## TlCuO [C2/c, no. 15], temperature: 300
Boltzmann equation in PET-OMat, on a structure that the potential relaxed and DFT didn't results
mean relative phonon linewidth at 300 K (BTE, machine-learning potential): 21.12 %

## NdTiNbO6 [P3, no. 143]
the Hubbard-I limit (on PBEsol, with multiplets scaled to measurement) results
f-ion oxidation state (Hubbard-I): 3
Hubbard-I charge-transfer energy ΔCT (filled bands → f shell): 5.4 eV

## NaBa4Sc2B8O18ICl2 [P4_2nm, no. 102]
r²SCAN, of the electrons alone, at long wavelengths results
birefringence: 0.011
refractive index: 1.741

## BiCuO2 [P21/m]
r2SCAN meta-GGA results
G: 22 GPa
Young's modulus of elasticity: 58 GPa